Computed values

At the PBEsol level, fluorite calcium fluoride shows a highest phonon at Γ with LO-TO splitting of 465 cm⁻¹ and a LO phonon at Γ of 465 cm⁻¹. In experiments on it, the zone-centre LO phonon is 468 cm⁻¹ (fluorite, 200 K). At the vdW-DF2 level, NiSc in Pm-3m, no. 221 shows a lattice constant a of 3.221 Å. Experiment gives NiSc (Pm-3m) a = 3.171 Å (polycrystal, X-ray diffraction). At the SCAN level, magnesium oxide (MgO) shows a formation energy of -3.03 eV per atom. Experiment gives it a formation enthalpy of -601.7 kJ/mol (298 K, Kubaschewski thermochemical tables). According to HSE06, neodymium(III) telluride (Nd$_{2}$Te$_{3}$) in Pnma, no. 62 (at the r2SCAN+rVV10 geometry) (remark: 4f levels left out) has a calculated least direct gap of 0.37 eV. Experiment gives Nd2Te3 (Th3P4 type, I-43d) a band gap of 0.6 eV. At the PBE level, diiron arsenide (Fe$_{2}$As) in P4/nmm, no. 129 shows a spin moment of Fe of 2.23 μB. As measured, it has an ordered moment of 1.28 μB (Cu2Sb type, for Fe, M(I) site). At the PBE0 level, CdEuGeSe$_{4}$ in Ama2, no. 40 (at the r2SCAN+rVV10 geometry) shows a calculated band gap of 2.27 eV. Measurements on it find a band gap of 2.25 eV (orthorhombic). According to vdW-DF2, δ-aluminum oxyhydroxide in Pmn2$_{1}$, no. 31 has an isotropic shear modulus of 100 GPa, an isotropic Young's modulus of 232 GPa, an isotropic Poisson's ratio of 0.154, an elastic constant C11 of 384 GPa, an elastic constant C12 of 68.7 GPa and an elastic constant C13 of 105 GPa. When it is measured, the shear modulus is 145.2 GPa (single crystal, Brillouin scattering). According to r2SCAN+D3, Ti$_{2}$Na$_{2}$As$_{2}$O in I4/mmm, no. 139 (remark: in its own antiferromagnetic order) has a magnetic moment of 0.00 μB per atom. According to PBEsol, Li$_{2}$WO$_{6}$Te in P2$_{1}$/c, no. 14 has a calculated band gap of 3.40 eV. At the HSE06 level, strontium hexaferrite (SrFe$_{12}$O$_{19}$) in P6$_{3}$/mmc, no. 194 shows a calculated band gap of 2.70 eV. Experimentally, it has a smallest direct gap of 1.7 eV. According to RPBE, monoclinic nickel diphosphide has a lattice constant a of 6.601 Å, a lattice constant b of 5.639 Å, a lattice constant c of 5.662 Å and a cell angle β of 119.31 degrees. Measurements on NiP2 (C2/c) find a = 6.374, b = 5.616, c = 5.629 Å (single crystal, 100 K, single-crystal X-ray diffraction, on the paper's own axes). According to PBE0, europium (Eu) in Im-3m, no. 229 (remark: in its own antiferromagnetic order) has a magnetic moment of 0.00 μB per atom. According to PBE+D3, W$_{5}$B$_{21}$ in P6$_{3}$/m, no. 176 (remark: in the model cell's axes, which needn't be the real crystal's) has an elastic constant C11 of 636 GPa, an elastic constant C12 of 113 GPa, an elastic constant C13 of 152 GPa, an elastic constant C33 of 554 GPa, an elastic constant C44 of 273 GPa and an elastic constant C66 of 262 GPa. At the PBEsol level, Bi$_{7}$O$_{5}$F$_{11}$ in C2, no. 5 shows a lattice constant a of 13.431 Å, a lattice constant b of 5.556 Å and a lattice constant c of 9.166 Å. Experiment gives Bi7O5F11 (C2) a = 13.524, b = 5.529, c = 9.189 Å (293 K, powder X-ray diffraction, on the paper's own axes). According to optB86b-vdW, OsAl2 in I4/mmm has a volume of 13.9 Å³ per atom. At the LDA level, BeAlSiO$_{5}$H in P2$_{1}$/c, no. 14 (remark: of the electrons alone, at long wavelengths) shows a refractive index of 1.71 and a birefringence of 0.0225. Measurements on BeAlSiO5H (P21/c) find a refractive index of 1.66 (euclase, at 589 nm) and a size of the birefringence of 0.019 (euclase, single crystal, at 589 nm). According to revPBE+D3, NaCl-type gadolinium nitride has a magnetic moment of 3.50 μB per atom. As measured, it has a saturation moment per atom of 3.3 μB (0 K). At the BEEF-vdW level, triclinic copper tungstate (remark: in its own antiferromagnetic order) shows a magnetic moment of 0.00 μB per atom. At the r2SCAN+rVV10 level, B2 AuSc shows a volume of 19.1 Å³ per atom. In experiments on it, the volume is 19.14 Å³/atom (diffraction). According to HSEsol, perovskite potassium magnesium fluoride in Pm-3m, no. 221 (remark: of the electrons alone, at long wavelengths) has a refractive index of 1.42 and a birefringence of 0.000. Experiment gives it a refractive index of 1.404 (powder, at 589 nm, grain immersion). At the rev-vdW-DF2 level, rock-salt lithium chloride in Fm-3m, no. 225 shows a lattice constant a of 5.100 Å. Experiment gives it a = 5.143 Å (rock salt, X-ray diffraction). At the r2SCAN0 level, U3Si in I4/mcm shows a formation energy of -0.65 eV per atom. When it is measured, the formation enthalpy is -100 kJ/mol (fluorine bomb calorimetry). According to B3LYP, IrEuGe$_{3}$ in I4mm, no. 107 has a spin moment of Eu of 6.89 μB. At the HSEsol level, BaKB$_{5}$O$_{9}$ in P2$_{1}$/c, no. 14 shows a calculated band gap of 6.76 eV. At the revTPSS level, C14 Al$_{2}$Hf in P6$_{3}$/mmc, no. 194 shows a lattice constant a of 5.215 Å and a lattice constant c of 8.627 Å. Experiment gives it a = 5.23, c = 8.651 Å (Zn2Mg type). According to PBE+D3, B11 AgZr in P4/nmm, no. 129 has a formation energy of -0.14 eV per atom. According to r2SCAN+rVV10, Reuss's bound, as under hydrostatic pressure, thenardite-type cadmium orthosilicate has a bulk modulus of 128 GPa. Experimentally, it has a bulk modulus of 119.2 GPa (single crystal, 298 K, single-crystal X-ray diffraction in a diamond-anvil cell to 9.51 GPa). According to MS2, InPS$_{4}$ in I-4, no. 82 has a volume of 25.1 Å³ per atom. When it is measured, the volume is 23.87 Å³/atom (diffraction). At the r2SCAN0 level, cubic cesium hexabromostannate (at the r2SCAN+rVV10 geometry) shows a calculated least direct gap of 3.29 eV. At the HSE06 level, hexagonal perovskite Ta$_{4}$Ba$_{5}$O$_{15}$ shows an electronic permittivity of 4.17. At the BEEF-vdW level, Mn2Al3Si3O11(OH)3 in P21/m (remark: in its own antiferromagnetic order) shows a magnetic moment of 0.00 μB per atom. At the vdW-DF2 level, rock-salt TiN in Fm-3m shows a TO phonon at Γ of 459 cm⁻¹.